First-principles data

Crystal & Space group & Case & Theory & Result & measured \\
\hline
trigonal Mg5ZnTe6 & #162 & - & r²SCAN+SOC & MgTe–ZnTe mixing energy (P63/mmc endmembers as reference) 12.21 meV atom⁻¹ & - \\
Sc4SeS3Cl4 & Fmm2 & - & PET-OMat-S+D3(BJ) (machine-learned potential) & E_f -2.16 eV/atom & - \\
ZnO2 & Pa-3 & -4.5% biaxial strain in the (001) plane, other dimensions held & r2SCAN meta-GGA & mean distance to the closest neighbouring atom 1.643 Å; shortest Zn–neighbor distance in the first coordination shell 2.006 Å; largest Zn–ligand distance in the first coordination shell 2.077 Å & - \\
CoWP2 & P63/mmc & - & r2SCAN meta-GGA & ab-plane electron-phonon resistivity at room temperature 32.30 μΩ·cm; phonon-limited resistivity along the c axis at room temperature 20.02 μΩ·cm; λ 0.461; electron mean free path (EMFP) at room temperature 4.916 nm & - \\
cubic LaCaAuAg & #216 & - & PET-OMat-S (machine-learned potential) & E_f -0.59 eV/atom & - \\
hawleyite (CdS) & - & +0.5% biaxial strain in the (110) plane & Stillinger-Weber (force field) & E_strain 0.519 meV atom⁻¹; direction-averaged in-plane stress σ_ip (positive for tension) 0.664 GPa & - \\
MoP & P-6m2 & +2.4% uniaxial strain along [1-100], other dimensions held & DFT-LDA & theoretical band gap E_g 0.00 eV & unstrained MoP (P-6m2): band gap 0 eV (a metal, no gap) \\
trigonal HfTi2S5Se & #156 & - & rev-vdW-DF2 & cell volume per atom 20.5 Å³/atom & - \\
orthorhombic Nb3VSn2 & #38 & on the lattice of HfNb3Sn2 & GGA-PBEsol & lowest optical phonon frequency at Γ (imaginary shown as negative) 95.79 cm⁻¹ & - \\
hexagonal Sc3Sn & #194 & on the lattice of Ti3Sn & r²SCAN+SOC & DOS within ~0.2 eV of E_F 1.484 states/eV per atom & - \\
ErPtSb & F-43m & - & HSE06 hybrid DFT & maximum local spin moment 3.018 Bohr magnetons & - \\
orthorhombic RuCuAl & #69 & - & BLYP & DOS within ~0.2 eV of E_F 0.745 states/eV per atom & - \\